Calculated properties

formula, space group, system, functional, remark, result, experiment
Fe2Al3Si, Fd-3m, "As substituting for Al, 1 in 12", DFT (PBEsol), -, N(E) within ~0.4 eV of EF 0.578 states/eV per atom, -
TaW3Mo, Fmm2, -, WC, -, N(E) within ~0.4 eV of EF 0.476 states/eV per atom, -
RhIn5, Pmma, -, r2SCAN meta-GGA, -, N(E) within ~0.4 eV of EF 0.340 states/eV per atom, -
V5S8, C2/m, -, HSE06 hybrid DFT, -, N(E) within ~0.4 eV of EF 0.186 states/eV per atom; electron spin polarization in an energy window around EF 60.93 %; maximum spin magnetic moment on a single atom 2.051 μB, "ordered moment 1.5 μB (for V, neutron diffraction)"
Li3Tl, Fm-3m, "V_Li^{×} center (next to 4 Li and 4 Tl), 32-atom supercell", DFT (PBEsol), -, N(E) within ~0.4 eV of EF 0.391 states/eV per atom, -
Sc2AgSi2, P4/mbm, "Sc_Ag^{×} center, 30-atom supercell", BLYP, -, N(E) within ~0.4 eV of EF 0.542 states/eV per atom, -
YZnIn2, P4/mmm, -, HSE12, -, N(E) within ~0.4 eV of EF 0.269 states/eV per atom, -
Ru5Ni3, P-6m2, -, vdW-DF-cx, -, N(E) within ~0.4 eV of EF 1.234 states/eV per atom, -
Ni3InSnS2, R-3m, "Ge_In center, sublattice concentration 1/4", r2SCAN meta-GGA, -, N(E) within ~0.4 eV of EF 0.469 states/eV per atom, -
Hf6FeIn2, P-62m, "Pb_In center, sublattice concentration 1/6", DFT-LDA, -, N(E) within ~0.4 eV of EF 1.026 states/eV per atom, -
PdNi2Ag3In9, P3m1, "Mg_Ag center (site 3 of 3), sublattice concentration 1/9", r2SCAN meta-GGA, -, N(E) within ~0.4 eV of EF 0.303 states/eV per atom, -
tetragonal SrCuO2, -, "Ag_Cu center, sublattice concentration 1/8", HSE06 hybrid DFT, -, N(E) within ~0.4 eV of EF 0.136 states/eV per atom, -
Mg2Pd3Sn2, R3m, -, mBEEF, -, N(E) within ~0.4 eV of EF 0.366 states/eV per atom, -
Rh6CuAl5, C2/m, -, MS1, -, N(E) within ~0.4 eV of EF 0.274 states/eV per atom, -
LaCu2Zn4, I4/mmm, -, HSE06 hybrid DFT, -, N(E) within ~0.4 eV of EF 0.268 states/eV per atom, -
MnCr2GeSe6, R3, "V_Se^{×} center (site 2 of 2), 30-atom supercell", optPBE-vdW, -, N(E) within ~0.4 eV of EF 0.390 states/eV per atom; electron spin polarization in an energy window around EF 62.81 %; cell spin magnetic moment 29.14 μB; maximum spin magnetic moment on a single atom 3.799 μB, -
TaNi14Ga, P4/mmm, "V_Ni^{×} center (site 3 of 5), 32-atom supercell", r2SCAN+rVV10, -, N(E) within ~0.4 eV of EF 0.955 states/eV per atom; electron spin polarization in an energy window around EF -63.28 %; cell spin magnetic moment 12.79 μB; maximum spin magnetic moment on a single atom 0.996 μB, -
Sc8C4N, R-3m, -, r2SCAN+rVV10, "doubtful: the average over energy may be far from the value at the Fermi level itself, and can even change the other way", N(E) within ~0.4 eV of EF 0.509 states/eV per atom, -
Ag2Cu5Al5, P3m1, "neutral Cu-on-Al antisite (site 5 of 5), 48-atom cell", OFR2, -, N(E) within ~0.4 eV of EF 0.318 states/eV per atom, -
AgCu2O4, C2/c, "F_O center, sublattice concentration 1/16", vdW-DF2, -, N(E) within ~0.4 eV of EF 0.454 states/eV per atom, -
AuCu4In, F-43m, -, r2SCAN meta-GGA, -, N(E) within ~0.4 eV of EF 0.325 states/eV per atom, -
Ni5Cu2Au2, Immm, -, DFT (PBEsol), -, N(E) within ~0.4 eV of EF 1.442 states/eV per atom; electron spin polarization in an energy window around EF -36.13 %; maximum spin magnetic moment on a single atom 0.370 μB; mixing energy relative to Ni5Cu4 and Ni5Au4 in the I4/mmm structure -1.314 meV atom⁻¹, -
Ta2W3Mo2, C2/m, -, DFT-LDA, -, N(E) within ~0.4 eV of EF 0.550 states/eV per atom, -
HfTi2In, P4/mmm, -, optB88-vdW, -, N(E) within ~0.4 eV of EF 1.222 states/eV per atom, -